compound & symmetry & measured & theory & ΔE$_f$ [eV atom⁻¹] \\
\hline
NaGaSe$_2$ & Fdd2 & - & r2SCAN+rVV10 & -1.00 \\
Na$_2$C$_2$O$_4$ & Fddd & Na2C2O4 (P21/c): formation enthalpy -1323 kJ/mol (powder, 298.15 K, solution calorimetry) & r2SCAN meta-GGA & -1.63 \\
BaLuCuSe$_3$ & Cmcm & - & DFT (PBE) & -1.55 \\
NaCdP & P6$_3$/mmc & - & r2SCAN meta-GGA & -0.40 \\
MgCdZnP2 & P3m1 & - & r2SCAN meta-GGA & -0.40 \\
YTe & P4/nmm & - & r2SCAN meta-GGA & -1.53 \\
LiSc$_2$O$_3$ & Cmmm & - & r2SCAN meta-GGA & -3.21 \\
K$_3$Nb$_3$O$_6$(BO$_3$)$_2$ & P31m & - & r2SCAN+rVV10 & -2.79 \\
K$_2$Sn$_2$BiAs & Pca2$_1$ & - & r2SCAN meta-GGA & -0.42 \\
Lu$_3$NiZn$_3$Ge$_2$ & P-62m & - & r2SCAN meta-GGA & -0.68 \\
Ac$_4$Bi$_3$Po & Pm-3m & - & r2SCAN+rVV10 & -1.36 \\
GdIrH2 & Cmcm & - & r2SCAN meta-GGA & -0.72 \\
K$_4$PdH$_4$Te & P4/mmm & - & r2SCAN meta-GGA & -0.61 \\
Ag$_2$ZnTeI$_2$ & P3m1 & - & r2SCAN+rVV10 & -0.33 \\
NeRh4P12 & Im-3 & - & r2SCAN meta-GGA & -0.62 \\
Ge3(BO3)N3 & P63/m & - & r2SCAN meta-GGA & -1.09 \\